Simulation summary

| Compound | Symmetry | lab value | Method | Volume [Å^3/atom] |
|---|---|---|---|---|
| CuSb6O8(SO4)2 | P-1 | volume = 14.58 Å³/atom (293 K, diffraction) | r²SCAN+U+rVV10 | 15 |
| calcium indium oxide Ca8In2O11 | Cmcm, No. 63 | - | r²SCANh | 13 |
| Hf2RhPdSnAs | R3m, No. 160 | - | r²SCAN | 20 |
| Li2Mg5Ti3O5N3F2 | P4mm, No. 99 | - | r²SCAN+rVV10 | 9 |
| lanthanum uranium oxide La2UO6 | P2_12_12_1, No. 19 | - | r²SCAN | 16 |
| manganese vanadium telluride MnV2Te3 | P6_3/mcm, No. 193 | - | r²SCAN | 24 |
| Tl2Ge4S5 | P2_1/c, No. 14 | - | vdW-DF3-opt2 | 23 |
| BaSrCu2TeSeF2 | P4/nmm, No. 129 | - | HSE06 | 21 |
| intermetallic Ni8Ir15Au4 | C2/m, No. 12 | - | r²SCAN | 14 |
| KLiTa2W16Se6S30 | P-3m1, No. 164 | - | r²SCAN+rVV10 | 20 |
| gadolinium scandium nitride GdScN2 | R-3m, No. 166 | - | r²SCAN | 13 |
| ScSbO4 | P2/c | - | r²SCAN+rVV10 | 12 |